compound; symmetry; case; observed; theory; calculated band gap E_g [eV]
NiAgCu2; P2_1/m; -; -; r²SCAN; 0.00
CaMgTa2N4; I-4m2; -1.5% (001) biaxial strain; -; PBE; 0.00
Pd3Ni3GeSi2; P-6; pressure: 12 GPa; -; PBEsol; 0.00
Pb2TiRuO6; Pmm2; +0.8% (001) biaxial strain; -; HSE06; 0.00
zinc-blende GaP; F-43m; -; band gap 2.26 eV (300 K); GW (G0W0 from PBEsol); 2.06
Cu4SbAs; P4mm; +1.5% (001) biaxial strain; -; LDA; 0.00
GeS; -; 2D sheet, uniaxially strained in-plane by -0.8%, normal to a shortest lattice vector; -; HSE06@PBE; 1.87
SnSiO4; Cmmm; (100) plane strained biaxially by -4.5%, remaining dimensions unchanged; -; GW (G0W0 from LDA); 5.59
W5Mo; Cmmm; -; -; PBE; 0.00
HfSSe; -; 2D sheet, ε_biax = -1% in plane; -; HSE06@PBE; 1.37
MnSe2O6; P2_1/c; +3% uniaxial deformation along [001]; -; r²SCANh; 2.65
Pb3ZrTi2O9; Pm; -1.5% uniaxial deformation along [010]; -; PBE; 2.09
NaLaZr2O6; Imm2; -; -; HSE06@PBE; 5.61
TaReSSe3; P3m1; -; -; PBE+D3(BJ); 0.00
W2MoSi6; C222; +0.8% (100) biaxial strain; -; r²SCANh; 0.43
BaSrTi2O6; Fm-3m; -; Ba0.5Sr0.5TiO3 (alloy, Pm-3m): optical gap 3.2 eV (film, spin-coated at 8000 rpm on Si(100), annealed 850 C, reflectance Tauc plot); B3LYP; 3.63